Computed values

r²SCAN predicts that SnHfS4 [P-3m1] (+1.6% uniaxial strain along [11-20]) has a computed smallest direct gap of 2.052 eV.
PBEsol+D3 predicts that InGa3Se4 [P3m1] (-0.5% biaxial strain in the (0001) plane) has a computed smallest direct gap of 0.633 eV.
PBE gives a sheet of Al4TeSe2S (+6% biaxial strain in its plane) a computed smallest direct gap of 1.568 eV.
HSE06@PBE predicts that KCsCl2 [R-3m] (at 4 GPa) has a computed smallest direct gap of 6.761 eV.
HSEsol predicts that iridium triphosphide [Im-3] (on the lattice of IrAs3) has a computed smallest direct gap of 0.950 eV.
In the lab, GaTe0.5Se0.5 (alloy, monoclinic, C2/m) shows a band gap of 1.8 eV (nanostructure, photoluminescence). PBE0 predicts that Ga2TeSe [P-3m1] has a computed smallest direct gap of 1.812 eV.
PBE+D3(BJ) gives Al2ZnSiO6 [P-3m1] (at 3 GPa) a computed smallest direct gap of 0.660 eV.
Experimentally, unstrained InSbSe3 (Pnma) has a band gap of 0.92 eV (optical measurement). HSEsol predicts that InSbSe3 [R3m] (+1.5% biaxial strain in the (0001) plane) has a computed smallest direct gap of 0.884 eV.
GFN1-xTB (tight binding) gives a 2D slab of MoW2S4Se2 (-1.5% biaxial strain in its plane) a computed smallest direct gap of 2.038 eV.
PBE gives In2Sc2YN5 [R3m] (+1.6% biaxial strain in the (0001) plane) a computed smallest direct gap of 1.228 eV.
In the lab, Ga0.2In0.8P (alloy, F-43m) shows a band gap of 1.54 eV (single crystal, 300 K, direct, absorption). r²SCAN predicts that In4GaP5 [R3m] has a computed smallest direct gap of 0.920 eV.
PBE0@PBE gives HfAl2SrO6 [R32] a computed smallest direct gap of 6.359 eV.
HSE06@PBE gives KNbO3 [Pm-3m] a computed smallest direct gap of 4.026 eV.
In the lab, unstrained BiBaO2Cl (Cmcm) shows a band gap of 3.71 eV (powder, UV-vis diffuse reflectance). HSEsol predicts that BiBaO2Cl [Cmcm] (+1% biaxial strain in the (001) plane) has a computed smallest direct gap of 4.415 eV.
r²SCAN predicts that Zn2Hg3Mg3Se8 [Cmm2] has a computed smallest direct gap of 1.046 eV.
GW (G0W0 from PBE) gives Ga3PAs2 [P3m1] a computed smallest direct gap of 0.955 eV.